Calculated properties

We ran PBE0@PBE on a neutral oxygen vacancy (V_O) (next to 3 Ge) in SnGeO4 (No. 31) (24 atoms per supercell) and found that its calculated widest gap in the density of states around EF is 1.742 eV and its calculated energy of the lowest unoccupied state relative to the highest occupied state is 1.742 eV. When a neutral tin vacancy (V_Sn) in SnZn2GeO6 (No. 146) (40 atoms per supercell) is calculated with DFT (PBE), the calculated widest gap in the density of states around EF is 1.385 eV and the calculated energy of the lowest unoccupied state relative to the highest occupied state is 0.000 eV. When a neutral tellurium vacancy (V_Te) in MoSeTe (No. 187) (24 atoms per supercell) is calculated with PBE0@PBE, the calculated widest gap in the density of states around EF is 1.317 eV and the calculated energy of the lowest unoccupied state relative to the highest occupied state is 1.317 eV. We ran mBJ on SnZrS4 (No. 10) and found that its calculated widest gap in the density of states around EF is 0.527 eV and its calculated energy of the lowest unoccupied state relative to the highest occupied state is 0.527 eV. We ran HSE06 hybrid DFT on InSc2N3 (No. 139) and found that its calculated widest gap in the density of states around EF is 1.634 eV and its calculated energy of the lowest unoccupied state relative to the highest occupied state is 1.634 eV. We ran HSEsol on CuSrBaO2Br (No. 160) and found that its calculated widest gap in the density of states around EF is 4.004 eV and its calculated energy of the lowest unoccupied state relative to the highest occupied state is 4.004 eV. When Co substituting for In in ScInN2 (P4/mmm) (1 in 8) is calculated with DFT (PBE), the calculated widest gap in the density of states around EF is 0.573 eV and the calculated energy of the lowest unoccupied state relative to the highest occupied state is 0.573 eV. When Si (No. 63) (+1% biaxial strain in the (11-20) plane) is calculated with HSE06 hybrid DFT, the calculated widest gap in the density of states around EF is 1.091 eV and the calculated energy of the lowest unoccupied state relative to the highest occupied state is 1.091 eV. When unstrained Si (diamond cubic, Fd-3m) is measured, the band gap is 1.17 eV (0 K, photoluminescence).